{"formula": "CsBiSTe", "sg": "R3m, No. 160", "xc": "DFT-HSE06", "calculated smallest direct gap [eV]": 2.025, "shear modulus (Hill average) [GPa]": 16.56, "Young's modulus (Hill average) [GPa]": 42.24, "elastic constant C11 [GPa]": 54.43, "elastic constant C12 [GPa]": 18.78, "elastic constant C13 [GPa]": 19.95}
{"formula": "Be3Zn3S5Se", "sg": "P3m1, No. 156", "case": "+2% biaxial (0001) strain at constant perpendicular cell length", "xc": "B1WC", "calculated smallest direct gap [eV]": 3.267}
{"formula": "ordered PbS0.5Te0.5", "sg": "R-3m, No. 166", "case": "under 2 GPa pressure", "xc": "LDA (VWN)", "calculated smallest direct gap [eV]": 0.380}
{"formula": "zinc-blende CdTe", "sg": "F-43m", "case": "+1% uniaxial strain along [111]", "xc": "WC", "calculated smallest direct gap [eV]": 0.503, "measured": "unstrained CdTe (F-43m): band gap = 1.4 eV (298 K, direct)"}
{"formula": "CaC2", "sg": "P42/mnm", "xc": "DFT-HSE06", "calculated smallest direct gap [eV]": 3.536}
{"formula": "ordered Mg0.5Cd0.25Zn0.25O", "sg": "P-4m2, No. 115", "case": "under 4 GPa pressure", "xc": "WC", "calculated smallest direct gap [eV]": 1.344}
{"formula": "ZrS2", "sg": "R-3m, No. 166", "case": "+1% biaxial (0001) strain at constant perpendicular cell length", "xc": "GW (G0W0@r²SCAN)", "calculated smallest direct gap [eV]": 2.540}
{"formula": "PbMg2H6", "sg": "P4/mmm", "xc": "DFT-HSE06", "calculated smallest direct gap [eV]": 3.651}
{"formula": "SrNiTeO6", "sg": "P312, No. 149", "xc": "HISS+SOC", "calculated smallest direct gap [eV]": 4.163}
{"formula": "CsKAg2ZrS4", "sg": "P2, No. 3", "case": "+2.4% biaxial (010) strain at constant perpendicular cell length", "xc": "DFT-r2SCAN", "calculated smallest direct gap [eV]": 2.771}
{"formula": "In4AlPAs4", "sg": "R3m", "case": "-2% uniaxial strain along [11-20]", "xc": "DFT-r2SCAN", "calculated smallest direct gap [eV]": 0.518}
{"formula": "ordered PbSe0.8Te0.2", "sg": "C2/m, No. 12", "xc": "DFT (LDA)", "remark": "doubtful: the gap is so narrow that the bands may be crossed or inverted", "calculated smallest direct gap [eV]": 0.144}
{"formula": "CO2", "sg": "P42/mnm, No. 136", "case": "under 2 GPa pressure", "xc": "TPSSh", "calculated smallest direct gap [eV]": 8.622}
{"formula": "AlB6N4P3", "sg": "R3m, No. 160", "case": "(0001) plane strained biaxially by +1.5%", "xc": "SCAN", "calculated smallest direct gap [eV]": 1.144}
{"formula": "Pb2SnSTe2", "sg": "P3m1", "xc": "TPSSh", "calculated smallest direct gap [eV]": 0.756}
{"formula": "ordered InP0.4As0.6", "sg": "I-4m2, No. 119", "xc": "HISS", "calculated smallest direct gap [eV]": 1.187, "hole mass (harmonic mean over directions) [m_e]": 0.144, "measured": "InP0.4As0.6 (alloy, F-43m): band gap = 0.79 eV (film, 77 K, photoluminescence)"}
{"formula": "K2YBiS4", "sg": "P2/m, No. 10", "case": "under uniaxial strain of +2.25% in the [100] direction, other dimensions fixed", "xc": "r²SCAN+D3(BJ)", "calculated smallest direct gap [eV]": 2.673}
{"formula": "CaHfIrAl", "sg": "F-43m, No. 216", "xc": "vdW-DF3-opt1", "calculated smallest direct gap [eV]": 1.573}
{"formula": "Hg3SeTe2", "sg": "I-4m2", "xc": "HISS+SOC", "remark": "doubtful: the gap is so narrow that the bands may be crossed or inverted", "calculated smallest direct gap [eV]": 0.075}
{"formula": "scheelite-type NaBiW2O8", "sg": "I-4, No. 82", "xc": "DFT-HSE06", "calculated smallest direct gap [eV]": 4.741, "measured": "NaBiW2O8 (alloy, I41/a): band gap = 3.5 eV (300 K, optical transmission)"}
{"formula": "Tl2BiOF5", "sg": "I4mm", "xc": "TASK", "calculated smallest direct gap [eV]": 3.048}
{"formula": "InVO4", "sg": "Cmcm", "case": "-0.75% biaxial strain in the (100) plane", "xc": "DFT-r2SCAN", "calculated smallest direct gap [eV]": 3.589}
{"formula": "Zn3Al2S5Se", "sg": "R3", "xc": "RS-DDH", "calculated smallest direct gap [eV]": 3.798}
{"formula": "Cd2Zn3SSe4", "sg": "R3m", "xc": "DFT-r2SCAN", "calculated smallest direct gap [eV]": 1.333}
{"formula": "Ag2InBS4", "sg": "I-4, No. 82", "xc": "evGW0@PBEsol", "calculated smallest direct gap [eV]": 2.149}
{"formula": "Al3PAsSb", "sg": "C222, No. 21", "case": "-2% uniaxial deformation along [010]", "xc": "GW (G0W0@r²SCAN)", "calculated smallest direct gap [eV]": 1.857}
{"formula": "SrCoO6Br", "sg": "P312, No. 149", "case": "lattice fixed to that of SrCoO6I", "xc": "DD-RSH-CAM", "calculated smallest direct gap [eV]": 5.372}
{"formula": "bismuthinite (Bi2S3)", "sg": "Pnma", "case": "-2.4% uniaxial strain along [001]", "xc": "DFT (LDA)", "calculated smallest direct gap [eV]": 1.193, "measured": "Bi2S3 (Pnma): smallest direct gap = 1.7 eV (electrodeposited film)"}
{"formula": "zircon-type LuVO4", "sg": "I41/amd, No. 141", "case": "under 6 GPa pressure", "xc": "MGGAC", "calculated smallest direct gap [eV]": 3.585, "measured": "LuVO4 (I41/amd) at ambient pressure: band gap = 3.79 eV (normal-incidence reflectance maximum)"}
{"formula": "CuInSiTe4", "sg": "I-4, No. 82", "xc": "DFT-PBEsol", "calculated smallest direct gap [eV]": 1.001}
{"formula": "Al4N3P", "sg": "Pm, No. 6", "xc": "DFT-HSE06", "calculated smallest direct gap [eV]": 1.431}
{"formula": "LuScB2O6", "sg": "R-3, No. 148", "case": "-1% uniaxial deformation along [0001]", "xc": "CAM-B3LYP", "calculated smallest direct gap [eV]": 9.976, "energy relative to the unstrained cell [meV/atom]": 0.491, "uniaxial stress, positive in tension [GPa]": -1.469}